First-principles data

Crystal	Space group	Functional	Remark	Result	expt.
fluorite-type cobalt disilicide	Fm-3m, No. 225	r2SCAN+D3	-	a 5.290 angstrom	a = 5.356 Å (CaF2 structure, 298 K)
orthorhombic FeLuO₃	Pnma, No. 62	r2SCAN+rVV10	-	a 5.544 angstrom; b lattice parameter 7.526 angstrom; unit cell dimension c 5.170 angstrom	a = 5.215, b = 5.554, c = 7.564 Å (orthorhombic perovskite, Pbnm setting, powder XRD, on the paper's own axes)
Mn5Si3-type Y₅Si₃	-	BEEF-vdW	-	a 8.447 angstrom; unit cell dimension c 6.353 angstrom	a = 8.4, c = 6.3 Å (D8_8)
ZnMoO4	P-1	HSEsol	-	a 6.926 angstrom; b lattice parameter 8.279 angstrom; unit cell dimension c 9.670 angstrom; α 96.54 degrees; β angle 107.12 degrees; interaxial angle gamma 101.88 degrees	-
monoclinic Hg₃Bi₂S₂Cl₈	C2/m, No. 12	r2SCAN-L	-	a 13.127 angstrom; b lattice parameter 7.502 angstrom; unit cell dimension c 9.381 angstrom; β angle 117.24 degrees	a = 12.938, b = 7.383, c = 9.261 Å (on the paper's own axes)
TbPO4	I41/amd	HSE	-	a 6.943 angstrom; unit cell dimension c 6.032 angstrom	a = 6.931, c = 6.061 Å (diffraction)
trigonal Zn₂CaP₂	P-3m1, No. 164	PBE+D3	-	a 3.984 angstrom; unit cell dimension c 6.711 angstrom	a = 4.038, c = 6.836 Å (CaAl2Si2 type, X-ray diffraction)
orthorhombic strontium metatantalate	Pnma, No. 62	r2SCAN+D3	-	a 11.010 angstrom; b lattice parameter 7.618 angstrom; unit cell dimension c 5.606 angstrom	a = 11.013, b = 7.632, c = 5.621 Å (diffraction, on the paper's own axes)
chalcopyrite magnesium silicon diphosphide	-	GGA-PBEsol	-	a 5.734 angstrom; unit cell dimension c 10.073 angstrom	a = 5.72, c = 10.11 Å
rutile germanium(IV) oxide	-	revTPSS	-	a 4.439 angstrom; unit cell dimension c 2.896 angstrom	a = 4.396, c = 2.863 Å (tetragonal)
tetragonal AuLaSb₂	P4/nmm, No. 129	rev-vdW-DF2	-	a 4.473 angstrom; unit cell dimension c 10.417 angstrom	a = 4.436, c = 10.432 Å (diffraction)
α-stannous sulfide	Pnma, No. 62	PBE+D3	-	a 11.148 angstrom; b lattice parameter 3.999 angstrom; unit cell dimension c 4.264 angstrom	a = 11.19, b = 3.98, c = 4.33 Å (295 K, synchrotron powder XRD, on the paper's own axes)
hexagonal Os₂La	P6₃/mmc, No. 194	GGA-PBE	-	a 5.375 angstrom; unit cell dimension c 9.292 angstrom	a = 5.419, c = 9.083 Å (MgZn2 type (C14))
B2 ScAg	Pm-3m	revPBE	-	a 3.467 angstrom	a = 3.412 Å (CsCl type, 298 K)
tetragonal Rh₂GdSi₂	I4/mmm, No. 139	r2SCAN+rVV10	-	a 4.037 angstrom; unit cell dimension c 9.993 angstrom	a = 4.042, c = 9.986 Å (ThCr2Si2-type tetragonal, powder X-ray diffraction)
monoclinic MoAg₂I₄O₁₄	C2/c, No. 15	r2SCAN0	-	a 12.609 angstrom; b lattice parameter 5.673 angstrom; unit cell dimension c 17.528 angstrom; β angle 99.59 degrees	-
filled skutterudite Ru₄CeP₁₂	-	LAK	-	a 8.116 angstrom	a = 8.038 Å (X-ray diffraction)
HoPt2	Fd-3m	HSEsol	-	a 7.540 angstrom	a = 7.586 Å (diffraction)
monoclinic BiBa₆B₃S₁₂	P2₁/c, No. 14	revPBE	it relaxed far from the starting structure	a 13.275 angstrom; b lattice parameter 21.513 angstrom; unit cell dimension c 8.743 angstrom; β angle 102.55 degrees	-
zircon-type gadolinium orthovanadate	-	HSE06+D3	-	a 7.156 angstrom; unit cell dimension c 6.293 angstrom	a = 7.211, c = 6.35 Å (zircon type, X-ray diffraction)
rhombohedral vanadium trichloride	R-3, No. 148	r2SCAN+D3	-	a 6.074 angstrom; unit cell dimension c 17.336 angstrom	a = 6.02, c = 17.38 Å (DO5)
scheelite hafnium germanate	-	RPBE	-	a 4.931 angstrom; unit cell dimension c 10.760 angstrom	a = 4.849 Å (scheelite, X-ray diffraction)
hexagonal Cs₂W₃O₁₂Te	P6₃, No. 173	LAK	-	a 7.374 angstrom; unit cell dimension c 12.619 angstrom	a = 7.328, c = 12.408 Å (296 K, diffraction)
orthorhombic trinickel boride	Pnma, No. 62	LAK	-	a 5.200 angstrom; b lattice parameter 6.661 angstrom; unit cell dimension c 4.415 angstrom	a = 5.222, b = 6.617, c = 4.392 Å (293 K, diffraction, on the paper's own axes)